Computed values

Crystal & Symmetry & Case & Functional & Result & measured \\
\hline
Zr2Ti2Mo3N7 & R3m & - & DFT-PBEsol & D_calc 7.706 g/cm3; mean nearest-neighbour distance 2.145 Å; lattice parameter a 3.068 Å; c-axis lattice parameter 52.66 Å; mean bond length between the Mo site and its 6 nearest neighbours 2.166 Å & - \\
CsGeSbI6 & P312 & - & DFT-r2SCAN & D_calc 3.966 g/cm3; mean nearest-neighbour distance 3.111 Å; lattice parameter a 7.714 Å; c-axis lattice parameter 8.845 Å; mean bond length between the I site and its 2 nearest neighbours 3.026 Å & - \\
CuGe2SeTe2 & Imm2 & - & DFT-r2SCAN & D_calc 5.839 g/cm3; mean nearest-neighbour distance 2.519 Å; lattice parameter a 4.056 Å; unit cell dimension b 16.07 Å; c-axis lattice parameter 4.739 Å; mean bond length between the Cu site and its 6 nearest neighbours 2.905 Å & - \\
Fe2AlSe2 & I4/mmm & - & DFT-PBEsol & D_calc 5.767 g/cm3; mean nearest-neighbour distance 2.575 Å; lattice parameter a 3.512 Å; c-axis lattice parameter 13.85 Å; mean bond length between the Al site and its 12 nearest neighbours 3.191 Å & - \\
AuZrMg & P4/nmm & - & DFT-r2SCAN & D_calc 8.587 g/cm3; mean nearest-neighbour distance 2.868 Å; lattice parameter a 3.343 Å; c-axis lattice parameter 10.81 Å; mean bond length between the Au site and its 12 nearest neighbours 3.041 Å & - \\
CuSr5 & P4/mmm & - & DFT-r2SCAN & D_calc 3.082 g/cm3; mean nearest-neighbour distance 3.670 Å; lattice parameter a 3.995 Å; c-axis lattice parameter 16.93 Å; mean bond length between the Cu site and its 8 nearest neighbours 3.345 Å & - \\
AlGaIn2Sb4 & P3m1 & - & DFT-PBEsol & D_calc 5.316 g/cm3; mean nearest-neighbour distance 2.718 Å; lattice parameter a 4.465 Å; c-axis lattice parameter 14.72 Å; mean bond length between the Sb site and its 4 nearest neighbours 2.744 Å & - \\
InIr4Y2Ge3 & P-4m2 & - & DFT-r2SCAN & D_calc 11.53 g/cm3; mean nearest-neighbour distance 2.607 Å; lattice parameter a 4.155 Å; c-axis lattice parameter 10.67 Å; mean bond length between the Y site and its 16 nearest neighbours 3.277 Å & - \\
Nb3TiY2Ge4 & C222 & - & DFT-r2SCAN & D_calc 6.809 g/cm3; mean nearest-neighbour distance 2.679 Å; lattice parameter a 5.687 Å; unit cell dimension b 11.99 Å; c-axis lattice parameter 5.687 Å; mean bond length between the Ti site and its 8 nearest neighbours 2.748 Å & - \\
Ga2SbPAs2 & Imm2 & - & DFT-r2SCAN & D_calc 4.816 g/cm3; mean nearest-neighbour distance 2.473 Å; lattice parameter a 3.997 Å; unit cell dimension b 12.99 Å; c-axis lattice parameter 5.869 Å; mean bond length between the Sb site and its 4 nearest neighbours 2.796 Å & - \\
Sc2BiSbO6 & R3 & - & DFT-r2SCAN & D_calc 5.921 g/cm3; lattice parameter a 5.832 Å; mean bond length between the Sc site and its 6 nearest neighbours 2.136 Å & - \\
HfTa & Pm-3m & -2.25% biaxial strain in the (001) plane & DFT-PBEsol & D_calc 15.55 g/cm3; mean nearest-neighbour distance 2.924 Å; minimum first-shell distance around Ta 2.924 Å; d_max from Ta to its first coordination shell 2.924 Å; lattice strain perpendicular to the (001) planes 4.183 % & - \\
CuRu3 & Pmm2 & - & DFT-r2SCAN & D_calc 11.54 g/cm3; mean nearest-neighbour distance 2.587 Å; lattice parameter a 2.702 Å; unit cell dimension b 4.226 Å; c-axis lattice parameter 4.622 Å; mean bond length between the Cu site and its 12 nearest neighbours 2.647 Å & - \\
Ru5InAl4 & P4/mmm & - & DFT-r2SCAN & D_calc 8.694 g/cm3; mean nearest-neighbour distance 2.607 Å; lattice parameter a 3.016 Å; c-axis lattice parameter 15.29 Å; average first-shell bond length around the Ru site 2.701 Å & - \\
UAsSe & P4/nmm & - & DFT-PBEsol & D_calc 10.40 g/cm3; mean nearest-neighbour distance 2.828 Å; lattice parameter a 3.918 Å; c-axis lattice parameter 8.153 Å; mean bond length between the As site and its 8 nearest neighbours 2.878 Å & density 9.831 g/cm³ (PbFCl type, X-ray diffraction), a = 3.981, c = 8.371 Å (diffraction) \\
PdSe2 & Pa-3 & - & r2SCAN+D3(BJ) & D_calc 7.373 g/cm3; mean nearest-neighbour distance 2.457 Å; lattice parameter a 6.198 Å; shortest interatomic distance involving Pd 2.600 Å & PdSe2 (distorted pyrite-type orthorhombic, Pbca): density 6.77 g/cm³ \\
Sn2ZnMgAs4 & Fmm2 & - & DFT-r2SCAN & D_calc 4.935 g/cm3; mean nearest-neighbour distance 2.520 Å & - \\
α-Sc & - & - & DFT-r2SCAN & D_calc 2.997 g/cm3; mean nearest-neighbour distance 3.228 Å; lattice parameter a 3.330 Å; c-axis lattice parameter 5.186 Å; mean bond length between the Sc site and its 4 nearest neighbours 3.228 Å & density 3 g/cm³ (α, 300 K), a = 3.309, c = 5.268 Å (hexagonal close packed, 298 K, average of several determinations) \\
Al3Rh3Si & R-3m & - & DFT-r2SCAN & D_calc 6.867 g/cm3; mean nearest-neighbour distance 2.529 Å; lattice parameter a 8.239 Å; c-axis lattice parameter 5.156 Å; mean bond length between the Rh site and its 8 nearest neighbours 2.541 Å & - \\
Ta4PdCu & P4/mmm & - & DFT-r2SCAN & D_calc 15.05 g/cm3; mean nearest-neighbour distance 2.789 Å; lattice parameter a 2.794 Å; c-axis lattice parameter 12.63 Å; mean bond length between the Ta site and its 13 nearest neighbours 2.960 Å & - \\
W2Ni2S3Se5 & P3m1 & - & r2SCAN+rVV10 & D_calc 7.111 g/cm3; mean nearest-neighbour distance 2.395 Å; lattice parameter a 3.362 Å; c-axis lattice parameter 23.28 Å; mean bond length between the Ni site and its 6 nearest neighbours 2.326 Å & - \\
Ir3PdGe2 & P-6m2 & - & DFT-r2SCAN & D_calc 15.84 g/cm3; mean nearest-neighbour distance 2.559 Å; lattice parameter a 4.248 Å; c-axis lattice parameter 5.558 Å; mean bond length between the Pd site and its 3 nearest neighbours 2.453 Å & - \\
Rh2B3 & P6_3/mmc & - & DFT-r2SCAN & D_calc 8.117 g/cm3; mean nearest-neighbour distance 2.073 Å; lattice parameter a 3.028 Å; c-axis lattice parameter 12.28 Å; mean bond length between the Rh site and its 7 nearest neighbours 2.186 Å & - \\
HgTe & P6_422 & - & DFT-PBEsol & D_calc 8.857 g/cm3; mean nearest-neighbour distance 2.849 Å; lattice parameter a 4.572 Å; c-axis lattice parameter 10.20 Å; mean bond length between the Hg site and its 4 nearest neighbours 2.849 Å & HgTe (coloradoite, F-43m): density 8.07 g/cm³ (natural mineral) \\